Computed values

α-Zn3V2O8
functional: r2SCANh
high-frequency dielectric constant: 4.30
lowest zone-center optical phonon frequency: 100 cm^-1
highest Γ-point phonon frequency including LO–TO splitting: 953 cm^-1

K10Co4O9 [P1]
functional: HSE06, on the structure from r2SCAN+U
high-frequency dielectric constant: 2.95

wolframite-type MnWO4
functional: HSE06, on the structure from r2SCAN+U
high-frequency dielectric constant: 4.71
observed: electronic permittivity = 5.59 (monoclinic wolframite-type, single crystal, along a, 10 K, polarized infrared reflectivity)

Sr3Al3N5 [P-1]
functional: DFT (r2SCAN)
high-frequency dielectric constant: 4.89
lowest zone-center optical phonon frequency: 72 cm^-1
highest Γ-point phonon frequency including LO–TO splitting: 818 cm^-1
mean infrared-active phonon frequency: 133 cm^-1